First-principles data

[DFT-LDA] tetragonal Cs3TaNb2O9 [#99]: calculated smallest direct gap = 2.543 eV
[DFT (PBEsol)] trigonal LiInS2 [#156]: formation energy = -0.9 eV/atom
[DFT (PBEsol)] Sr2TiMnO6 [P4/mmm], -1.2% uniaxial strain along [110] (remark: not the ground state): lattice constant a = 3.832 Å, lattice constant c = 7.656 Å, density = 5.525 g/cm³, mean distance to the nearest neighbour = 2.053 Å, shortest distance from Ti to its first shell of neighbours = 1.916 Å, longest distance from Ti to its first shell of neighbours = 1.961 Å
[rev-vdW-DF2] orthorhombic FeTe [#67], ε_biax = -2.4% in the (001) plane: volume = 21 Å³/atom; vs measured: unstrained FeTe (P63/mmc): volume = 17.67 Å³/atom (diffraction)
[HSE06@PBE] orthorhombic NaInSTe [#24]: calculated band gap = 2.4 eV
[revTPSS] rhombohedral ordered In0.25Al0.75P0.5As0.5 [#160], -2.25% biaxial (0001) strain at constant perpendicular cell length: calculated smallest direct gap = 2.090 eV
[DFT-LDA] δ3-MoN: volume = 10 Å³/atom; vs measured: volume = 10.01 Å³/atom (diffraction)
[HSE06@PBE] Sb2Se2Te, nanosheet, -1.6% in-plane biaxial strain (remark: doubtful): ionization energy = 5.2 eV
[PET-OMat-S (machine-learned potential)] rhombohedral ordered Ga0.5Al0.5As0.5Sb0.5 [#160], +2% biaxial (0001) strain at constant perpendicular cell length: energy relative to the unstrained cell = 7.960 meV/atom, mean in-plane stress, positive in tension = 2.280 GPa
[PET-OMat-S (machine-learned potential)] NiAl4 [C2/m], at 5 GPa: volume = 14 Å³/atom
[r²SCAN+D3(BJ)] monoclinic Mg2CdSn5O8 [#6], 4 GPa: volume = 16 Å³/atom
[DFT (PBEsol)] PtSe2, nanosheet: mean distance to the nearest neighbour = 2.497 Å, height between the outermost atoms = 2.593 Å, lattice constant a = 3.696 Å, mean distance from the Se site to its 3 nearest neighbours = 2.497 Å
[PET-MAD-S 1.6 (machine-learned potential)] IrCuAl [C2/m]: volume = 13 Å³/atom
[LAK] orthorhombic SnPb2S3 [#71], ε_biax = +1.5% in the (001) plane: energy relative to the unstrained cell = 3.707 meV/atom, mean in-plane stress, positive in tension = 1.440 GPa
[PBE+U] orthorhombic HoCoO3 [#62]: lattice constant a = 5.465 Å, lattice constant b = 7.385 Å, lattice constant c = 5.142 Å; vs measured: a = 5.416, b = 7.375, c = 5.144 Å (diffraction, on the paper's own axes)
[rSCAN] cubic Zr4CN3 [#221], ε_biax = -4.5% in the (001) plane: density of states within about 0.2 eV of the Fermi level = 0.253 states/eV per atom
[MACE-MPA-0 (machine-learned potential)] monoclinic Sb4P3Cl3 [#8] (remark: without LO-TO splitting): highest zone-center phonon frequency = 351 cm-1
[DFT (PBEsol)] cubic Cs3Sb [#225]: lattice constant a = 9.044 Å, density = 4.673 g/cm³, mean distance to the nearest neighbour = 3.916 Å, shortest distance from Sb to its first shell of neighbours = 3.916 Å, longest distance from Sb to its first shell of neighbours = 3.916 Å; vs measured: a = 9.128 Å (powder), density = 4.4 g/cm³ (cubic)
[AM05] tetragonal ordered Cs0.5Rb0.5 [#123], ε_biax = -2.4% in the (001) plane: calculated band gap = 0.0 eV
[DFT (PBEsol)] rhombohedral CoPd [#166]: density = 10.72 g/cm³, mean distance to the nearest neighbour = 2.610 Å, lattice constant a = 2.643 Å, lattice constant c = 12.71 Å, shortest distance from Pd to another atom = 2.610 Å
[BLYP] rhombohedral Bi7Sb [#160], uniaxial [0001] strain of +1% (remark: doubtful: it relaxed to a cell whose proportions differ from the given one's by over 8%): volume = 43 Å³/atom
[DFT-LDA] Cd4MnS5 [R3m], -1% biaxial strain in the (0001) plane: volume = 23 Å³/atom
[DFT-LDA] 1T-HfS2, ε_biax = -0.5% in the (0001) plane: volume = 21 Å³/atom
[BLYP] hexagonal NaHgP [#186] (remark: without LO-TO splitting): highest zone-center phonon frequency = 207 cm-1
[MACE-MPA-0 (machine-learned potential)] rocksalt CrN (remark: not the ground state): volume = 9 Å³/atom; vs measured: volume = 8.92 Å³/atom (diffraction)
[HSE06 hybrid DFT] SnC [R3m]: calculated smallest direct gap = 1.492 eV
[r2SCAN meta-GGA] orthorhombic SrPb [#63]: formation energy = -0.7 eV/atom
[vdW-DF-cx] hexagonal NbMoTe4 [#187], +3.6% biaxial (0001) strain at constant perpendicular cell length: density of states within about 0.2 eV of the Fermi level = 0.549 states/eV per atom
[BLYP] hexagonal ordered Hf0.25Zr0.75 [#194], ε_biax = -1.6% in the (0001) plane: density of states within about 0.2 eV of the Fermi level = 0.997 states/eV per atom
[DFT (PBE)] tetragonal Ba2MnNiO6 [#123], uniaxial [110] strain of +1%: mean transverse strain = -0.354 %
[PBE0@PBE] SnSiO4 [F-43m]: calculated smallest direct gap = 5.466 eV
[revPBE] trigonal Cd3Hg3S5Se [#156], ε_biax = -2% in the (0001) plane (remark: doubtful: the gap is so narrow that the bands may be crossed or inverted): calculated smallest direct gap = 0.080 eV